Calculated properties

crystal; symmetry; system; method; remark; result; expt.
O3-RhNaO₂; -; biaxial ε∥ = -0.75%, (0001) plane; DFT-PBEsol; -; "cell length a 3.098 Å; cell parameter along the c axis 15.34 Å; density ρ 6.168 g/cc; ⟨dNN⟩ 2.132 Å; shortest Na–neighbor distance in the first coordination shell 2.364 Å; longest Na bond length in the first coordination shell 2.364 Å"; unstrained RhNaO2 (R-3m): a = 3.097, c = 15.527 Å (diffraction)
VTiHfN₃; I4mm, tetragonal; -; DFT-PBEsol; -; "cell length a 3.032 Å; cell parameter along the c axis 12.92 Å; density ρ 8.930 g/cc; ⟨dNN⟩ 2.053 Å; shortest Ti–neighbor distance in the first coordination shell 1.992 Å; longest Ti bond length in the first coordination shell 2.295 Å"; -
CdZn₂MgO₄; Pm, monoclinic; -; DFT-PBEsol; -; "cell length a 5.356 Å; lattice constant b 3.315 Å; cell parameter along the c axis 5.798 Å; density ρ 5.346 g/cc; ⟨dNN⟩ 1.992 Å; β angle of the conventional unit cell 90.64 °"; -
Ge₂BiSb₃Te₈; Cm, monoclinic; [100] axis strained uniaxially by -0.8%; DFT-PBEsol; -; "cell length a 13.28 Å; lattice constant b 6.021 Å; cell parameter along the c axis 12.22 Å; density ρ 6.497 g/cc; ⟨dNN⟩ 2.825 Å; shortest Ge–neighbor distance in the first coordination shell 2.723 Å"; -
ZnNi₄Li₃O₈; R3̄m, rhombohedral; -; PBE+U; -; "cell length a 5.858 Å; cell parameter along the c axis 14.46 Å"; -
Al₂GaScN₄; Pm, monoclinic; -; DFT-PBEsol; -; "cell length a 5.100 Å; lattice constant b 3.222 Å; cell parameter along the c axis 5.631 Å; density ρ 4.032 g/cc; ⟨dNN⟩ 1.915 Å; β angle of the conventional unit cell 90.53 °"; -
Mo₂W₂Nb; Fmmm, orthorhombic; [100] axis strained uniaxially by -1%; DFT-PBE; -; "cell length a 3.160 Å; lattice constant b 4.530 Å; cell parameter along the c axis 22.73 Å; density ρ 13.32 g/cc; ⟨dNN⟩ 2.736 Å; shortest W–neighbor distance in the first coordination shell 2.730 Å"; -
NbTa₂CN₂; Pm, monoclinic; -; DFT (r2SCAN); -; "cell length a 5.211 Å; lattice constant b 2.927 Å; cell parameter along the c axis 5.286 Å; density ρ 11.70 g/cc; ⟨dNN⟩ 2.091 Å; β angle of the conventional unit cell 119.4 °"; -
Al₃Ni₉C; P4/mmm, tetragonal; biaxial ε∥ = +1.2%, (001) plane; DFT-PBE; -; "cell length a 3.753 Å; cell parameter along the c axis 10.38 Å; density ρ 7.058 g/cc; ⟨dNN⟩ 2.241 Å; shortest Ni–neighbor distance in the first coordination shell 1.844 Å; longest Ni bond length in the first coordination shell 2.653 Å"; -
ordered Sc₀.₅In₀.₅N; R3̄m, rhombohedral; biaxial ε∥ = -2.4%, (0001) plane; DFT-PBEsol; -; "cell length a 3.174 Å; cell parameter along the c axis 15.79 Å; density ρ 6.794 g/cc; ⟨dNN⟩ 2.237 Å; shortest N–neighbor distance in the first coordination shell 2.218 Å; longest N bond length in the first coordination shell 2.295 Å"; -
V₂Hf₂Si₃Ge; Pm, monoclinic; biaxial ε∥ = +0.8%, (001) plane; DFT (r2SCAN); -; "cell length a 5.085 Å; lattice constant b 3.666 Å; cell parameter along the c axis 7.062 Å; density ρ 8.247 g/cc; ⟨dNN⟩ 2.507 Å; shortest V–neighbor distance in the first coordination shell 2.509 Å"; -
ZnCd₂S₂Se; P3m1, trigonal; [112̄0] axis strained uniaxially by +3.6%; DFT-PBE; -; "cell length a 4.133 Å; cell parameter along the c axis 10.10 Å; density ρ 4.698 g/cc; ⟨dNN⟩ 2.484 Å; shortest Zn–neighbor distance in the first coordination shell 2.351 Å; longest Zn bond length in the first coordination shell 2.550 Å"; -
Fe₃GeS₄O; P6̄m2, hexagonal; -; DFT-PBE; -; "cell length a 7.038 Å; cell parameter along the c axis 3.575 Å; density ρ 4.162 g/cc; ⟨dNN⟩ 2.223 Å; shortest S–neighbor distance in the first coordination shell 2.298 Å; longest S bond length in the first coordination shell 2.484 Å"; -
MnPr₂BaS₅; I4/mcm, tetragonal; -; DFT-PBE; -; "cell length a 7.960 Å; cell parameter along the c axis 13.69 Å"; a = 7.887, c = 13.8 Å (diffraction)
W₄TaC₅; P6̄m2, hexagonal; biaxial ε∥ = +1.5%, (0001) plane; DFT-PBEsol; -; "cell length a 2.966 Å; cell parameter along the c axis 14.12 Å; density ρ 15.07 g/cc; ⟨dNN⟩ 2.205 Å; shortest W–neighbor distance in the first coordination shell 2.185 Å; longest W bond length in the first coordination shell 2.224 Å"; -
AlAsO₄; I4̄, tetragonal; -; DFT-PBEsol; -; "cell length a 5.122 Å; cell parameter along the c axis 7.566 Å; density ρ 2.776 g/cc; ⟨dNN⟩ 1.706 Å"; AlAsO4 (trigonal, P3121): density = 3.25 g/cm³ (298 K)
AuInTe; P6₃/mmc, hexagonal; -; DFT-PBEsol; doubtful; "cell length a 4.738 Å; cell parameter along the c axis 8.101 Å"; -
Mn₄WVTi₂; R3̄m, rhombohedral; -; DFT-PBEsol; -; "cell length a 4.126 Å; cell parameter along the c axis 20.19 Å; density ρ 9.209 g/cc; ⟨dNN⟩ 2.493 Å"; -
Ba2MnHgS4; P4/mmm; no spin; DFT-PBE; -; "cell length a 4.510 Å; cell parameter along the c axis 10.90 Å; density ρ 4.930 g/cc; ⟨dNN⟩ 2.559 Å"; -
YSc3InN5; R3m; +1.2% biaxial strain in the (0001) plane; DFT-PBEsol; -; "cell length a 3.297 Å; cell parameter along the c axis 39.16 Å; density ρ 5.521 g/cc; ⟨dNN⟩ 2.290 Å; shortest N–neighbor distance in the first coordination shell 2.248 Å; longest N bond length in the first coordination shell 2.370 Å"; -
NaAu2; Fd-3m; at 7.5 GPa; DFT-PBEsol; -; "cell length a 7.658 Å; density ρ 12.33 g/cc; ⟨dNN⟩ 2.863 Å; shortest Au–neighbor distance in the first coordination shell 2.707 Å; longest Au bond length in the first coordination shell 2.707 Å; change in cell volume -6.836 %"; NaAu2 (Cu2Mg type (C15), Fd-3m) at ambient pressure: a = 7.81 Å
InTlClBr; P4mm, tetragonal; [001] axis strained uniaxially by -1%; DFT-PBE; -; "cell length a 3.974 Å; cell parameter along the c axis 7.938 Å; density ρ 5.756 g/cc; ⟨dNN⟩ 3.286 Å; shortest Cl–neighbor distance in the first coordination shell 3.247 Å; longest Cl bond length in the first coordination shell 3.979 Å"; -
HfNbTi2O8; Cm; -; DFT-PBEsol; -; "cell length a 12.42 Å; lattice constant b 3.902 Å; cell parameter along the c axis 6.675 Å; density ρ 5.317 g/cc; ⟨dNN⟩ 1.907 Å; β angle of the conventional unit cell 107.1 °"; -
ordered AlP₀.₅As₀.₅; R3m, rhombohedral; [112̄0] axis strained uniaxially by -1.5%; DFT-PBE; -; "cell length a 3.971 Å; cell parameter along the c axis 19.51 Å; density ρ 3.019 g/cc; ⟨dNN⟩ 2.404 Å; shortest P–neighbor distance in the first coordination shell 2.385 Å; longest P bond length in the first coordination shell 2.414 Å"; -
ordered Ge₀.₁₈₇₅Si₀.₈₁₂₅; Pm, monoclinic; biaxial ε∥ = -0.75%, (001) plane; DFT-PBE; -; "cell length a 6.713 Å; lattice constant b 3.879 Å; cell parameter along the c axis 12.99 Å; density ρ 2.905 g/cc; ⟨dNN⟩ 2.370 Å; shortest Ge–neighbor distance in the first coordination shell 2.392 Å"; -
α-Si₃N₄; -; biaxial ε∥ = -1%, (112̄0) plane; DFT-PBEsol; -; "cell length a 7.729 Å; cell parameter along the c axis 5.578 Å; density ρ 3.202 g/cc; ⟨dNN⟩ 1.724 Å; shortest Si–neighbor distance in the first coordination shell 1.715 Å; longest Si bond length in the first coordination shell 1.747 Å"; "unstrained Si3N4 (α, P31c): density = 3.19 g/cm³; unstrained Si3N4 (α, hexagonal, P31c): a = 7.8 Å"
Al₃In₂N₂As₃; R3m, rhombohedral; pressure: 2 GPa; DFT (r2SCAN); -; "cell length a 3.750 Å; cell parameter along the c axis 47.17 Å; density ρ 4.885 g/cc; ⟨dNN⟩ 2.198 Å; average N-site bond length (4 nearest neighbors) 2.176 Å"; -
MnP-type FeAs; -; biaxial ε∥ = -0.75%, (100) plane; DFT-PBEsol; -; "cell length a 5.416 Å; lattice constant b 3.195 Å; cell parameter along the c axis 5.916 Å; density ρ 8.486 g/cc; ⟨dNN⟩ 2.301 Å; shortest As–neighbor distance in the first coordination shell 2.301 Å"; "FeAs (Pnma): a = 5.44, b = 3.371, c = 6.026 Å (diffraction, on the paper's own axes); unstrained FeAs (Pnma): density = 7.83 g/cm³ (298 K)"
FeGaO₃; R32, rhombohedral; biaxial ε∥ = -2.4%, (112̄0) plane; DFT-PBE; not the ground state; "cell length a 5.046 Å; cell parameter along the c axis 13.42 Å; density ρ 5.718 g/cc; ⟨dNN⟩ 1.941 Å; shortest Ga–neighbor distance in the first coordination shell 1.927 Å; longest Ga bond length in the first coordination shell 2.125 Å"; unstrained FeGaO3 (Pna21): density = 5330 kg/m³
LaYHf2O7; Imma; +0.5% biaxial strain in the (100) plane; DFT-PBEsol; -; "cell length a 7.420 Å; lattice constant b 7.487 Å; cell parameter along the c axis 10.61 Å; density ρ 7.854 g/cc; ⟨dNN⟩ 2.121 Å; shortest O–neighbor distance in the first coordination shell 2.057 Å"; -
ZrTi2Zn2Sn2; Fmmm; -; DFT-PBE; -; "cell length a 5.597 Å; lattice constant b 9.584 Å; cell parameter along the c axis 9.779 Å; density ρ 7.029 g/cc; ⟨dNN⟩ 2.756 Å; shortest Ti–neighbor distance in the first coordination shell 2.793 Å"; -
Zr₂PbBaO₆; Pmm2, orthorhombic; biaxial ε∥ = -1.5%, (100) plane; DFT-PBEsol; -; "cell length a 4.199 Å; lattice constant b 8.186 Å; cell parameter along the c axis 4.133 Å; density ρ 7.282 g/cc; ⟨dNN⟩ 2.168 Å; shortest O–neighbor distance in the first coordination shell 1.996 Å"; -